Calculated properties

Mg6MnO8 in Fm-3m, +0.5% uniaxial strain along [001] by HSE06 -> largest spin moment on one atom 2.980 μB
In5NAs3Sb in R3m by PET-OMat-S (machine-learned potential) -> shear modulus (Hill average) 18.99 GPa, Young's modulus (Hill average) 50.38 GPa, Poisson's ratio (Hill average) 0.326, Vickers hardness (empirical estimate) 2.868 GPa, longitudinal speed of sound in a polycrystal 3.650 km/s, transverse speed of sound in a polycrystal 1.853 km/s
In2GaSe2S in P3m1, at 1.5 GPa by r2SCAN50 -> calculated band gap 3.52 eV
inverse perovskite Sc3InN by HSE06 -> density of states within about 0.2 eV of the Fermi level 0.384 states/eV per atom
ZrSnS2Se2, 2D sheet, -0.5% biaxial strain in its plane by r2SCAN (remark: doubtful) -> ionization potential 6.40 eV
Ni3Cu2Zn3 in Immm, +3% biaxial strain in the (001) plane by PET-OMat-S (machine-learned potential) -> energy relative to the unstrained cell 17.69 meV/atom, mean in-plane stress, positive in tension 7.307 GPa
ordered PbSe0.8Te0.2 in Immm by HSE06 -> calculated smallest direct gap 0.777 eV
Sn3GeO8 in Pmmm, +0.5% biaxial strain in the (010) plane by PET-OMat-S+D3(BJ) (machine-learned potential) -> energy relative to the unstrained cell 0.862 meV/atom, mean in-plane stress, positive in tension 2.319 GPa
MgHf2Pt4Zn in R-3m, +2.4% uniaxial strain along [0001] by PBEsol -> volume 16.5 Å³ per atom
VRuCoCd in P4mm by r2SCAN -> volume 14.0 Å³ per atom
PbCuTiH6 in F-43m by PBEsol -> density of states within about 0.2 eV of the Fermi level 0.427 states/eV per atom, spin polarisation near the Fermi level 63.94 %, largest spin moment on one atom 0.381 μB
Mg3Al2P4 in C2/c by rMS-RPBEl -> volume 20.5 Å³ per atom
TaMoSi2 in R-3m by r2SCAN -> density of states within about 0.2 eV of the Fermi level 0.819 states/eV per atom, mean Fermi velocity 3.974 10⁵ m/s
V4Co5Sb5 in I-4, +2% biaxial strain in the (100) plane, other dimensions held by WC (remark: doubtful) -> mean electron mass 1.10 electron masses
Ti3Co13 in P-6m2 by PBEsol -> density of states within about 0.4 eV of the Fermi level 1.147 states/eV per atom, spin polarisation near the Fermi level -38.70 %, largest spin moment on one atom 1.574 μB
Ti4PdCu in P4/mmm by EAM (force field) (remark: doubtful: it relaxed to a cell whose proportions differ from the given one's by over 8%) -> bulk modulus 121 GPa
Se2S in P21 by HSE06+D3 -> shortest distance from Se to its first shell of neighbours 2.200 Å
pyrite-type platinum pernitride, +0.8% biaxial strain in the (001) plane by LDA -> volume 9.2 Å³ per atom
ZrPtSe3Te in Cm, at 0.5 GPa by HSE06+D3(BJ) -> density of states within about 0.2 eV of the Fermi level 0.081 states/eV per atom
yttrium orthovanadate in I41/amd, +2% biaxial strain in the (100) plane by HSE06 -> volume 13.6 Å³ per atom [measured: unstrained YVO4 (I41/amd): volume = 13.28 Å³/atom (diffraction)]
Rb2MnBr4 in Fmmm, -1% uniaxial strain along [001] by r2SCAN (remark: doubtful) -> mean electron mass 4.39 electron masses
Sn3Se2Te4 in P-3m1 by rVV10 -> volume 30.4 Å³ per atom
C12H16Cl2CuN4O2 in P-1 by r2SCAN+D3(BJ) -> lattice constant a 3.754 Å, lattice constant b 7.888 Å, lattice constant c 12.21 Å, density 1.768 g/cm³, mean distance to the nearest neighbour 1.228 Å [measured: a = 3.802, b = 8.014, c = 12.261 Å (single crystal, 123 K, single-crystal X-ray diffraction, on the paper's own axes)]
NiS2O7 in P-1 by PBEsol -> energy of formation -1.25 eV per atom
BeZn2SSe2 in Imm2 by sX-LDA -> calculated smallest direct gap 3.013 eV
Mn2Co3Al in P-3m1 by SOGGA -> energy of formation -0.23 eV per atom
PtSSe in P3m1 by r2SCAN+rVV10 -> volume 20.0 Å³ per atom
Pt4Ag3Sn in I4/mmm by PBEsol -> bulk modulus 189 GPa
ScSnIO6 in P312 by WC -> volume 12.6 Å³ per atom
Sr2WTiO6 in C2/m, -1.6% uniaxial strain along [100] by PBEsol -> longest distance from O to its first shell of neighbours 1.972 Å, mean transverse strain 0.481 %
boron triiodide in P63/m, at 8 GPa by PBEsol+D3 -> calculated band gap 1.41 eV
ordered Ta0.8Nb0.2Se2 in Cm by rVV10 -> volume 22.9 Å³ per atom